Calculated properties

Formula  Symmetry  System  Theory  Result  expt.
Ti3Ni3Al2  Pm  +2% biaxial strain in the (001) plane  DFT (LDA)  electronic DOS in a window of about ±0.2 eV centered on the Fermi energy 0.944 states/eV per atom  -
CuNi3  I4/mmm, tetragonal  -  DFT-PBE  electronic DOS in a window of about ±0.2 eV centered on the Fermi energy 1.247 states/eV per atom; avg. Fermi velocity vF 2.112 10⁵ m/s; spin polarisation near the Fermi level -68.40 %; largest on-site spin moment 0.557 μB  -
gamma-CuTi  P4/nmm, tetragonal  -  AM05  electronic DOS in a window of about ±0.2 eV centered on the Fermi energy 0.616 states/eV per atom; avg. Fermi velocity vF 3.639 10⁵ m/s  -
CrO4V  Cmmm, orthorhombic  -3% strain along the [001] axis, no transverse cell relaxation  DFT-PBE  electronic DOS in a window of about ±0.2 eV centered on the Fermi energy 0.363 states/eV per atom; spin polarisation near the Fermi level 89.48 %; largest on-site spin moment 2.264 μB; E_strain 13.54 meV/atom; σ (uniaxial, tension positive) -14.42 GPa  unstrained CrO4V (Cmcm): ordered moment 2.1 μB (for Cr, 4.2 K)
CoFe7  Im-3m, cubic  uniaxial strain ε = -2% along [110]  DFT-PBE  electronic DOS in a window of about ±0.2 eV centered on the Fermi energy 0.756 states/eV per atom; spin polarisation near the Fermi level 25.21 %; largest on-site spin moment 2.440 μB; E_strain 3.578 meV/atom; σ (uniaxial, tension positive) -4.682 GPa  -
GeSn2  P-3m1  at 4.5 GPa  DFT-r2SCAN  electronic DOS in a window of about ±0.2 eV centered on the Fermi energy 0.043 states/eV per atom  -
Fe2CoNi  P4/mmm  -  DFT-PBE  electronic DOS in a window of about ±0.2 eV centered on the Fermi energy 1.206 states/eV per atom; spin polarisation near the Fermi level -74.34 %; largest on-site spin moment 2.771 μB  -
BiO2  P4_2/mnm, tetragonal  -  rVV10  electronic DOS in a window of about ±0.2 eV centered on the Fermi energy 0.382 states/eV per atom  -
fcc Ni  -  -  DFT-PBE  electronic DOS in a window of about ±0.2 eV centered on the Fermi energy 1.696 states/eV per atom; avg. Fermi velocity vF 2.758 10⁵ m/s; spin polarisation near the Fermi level -79.49 %; largest on-site spin moment 0.627 μB  ordered moment 0.6 μB (for Ni, reduced to saturation at 0 K)
C2Ge2HfSi3  P3m1, trigonal  -  DFT-r2SCAN  electronic DOS in a window of about ±0.2 eV centered on the Fermi energy 0.282 states/eV per atom  -
ordered Hf0.5Ti0.5N  P4/mmm, tetragonal  (001) biaxial strain, ε = +1%  LAK  electronic DOS in a window of about ±0.2 eV centered on the Fermi energy 0.426 states/eV per atom; avg. Fermi velocity vF 7.190 10⁵ m/s; average in-plane normal stress (+ tensile, − compressive) 5.694 GPa  -
ordered Sn0.375Ge0.625  Pmm2, orthorhombic  -  DFT-PBEsol  electronic DOS in a window of about ±0.2 eV centered on the Fermi energy 0.079 states/eV per atom  -
simple cubic Bi  -  -  PBE+D4  electronic DOS in a window of about ±0.2 eV centered on the Fermi energy 0.524 states/eV per atom; avg. Fermi velocity vF 17.65 10⁵ m/s  -
CoPd  R-3m  at 6 GPa  DFT-r2SCAN  electronic DOS in a window of about ±0.2 eV centered on the Fermi energy 0.956 states/eV per atom; avg. Fermi velocity vF 3.999 10⁵ m/s; spin polarisation near the Fermi level -74.18 %; largest on-site spin moment 2.039 μB  CoPd (alloy, Fm-3m) at ambient pressure: ordered moment 2 μB (for Co, neutron diffuse scattering)
SrAg2Al2  I4/mmm  on the lattice of SrAg2Sn2  revPBE  electronic DOS in a window of about ±0.2 eV centered on the Fermi energy 0.661 states/eV per atom  -
rock-salt CNb  -  -  PW91+SOC  electronic DOS in a window of about ±0.2 eV centered on the Fermi energy 0.354 states/eV per atom; avg. Fermi velocity vF 8.202 10⁵ m/s  -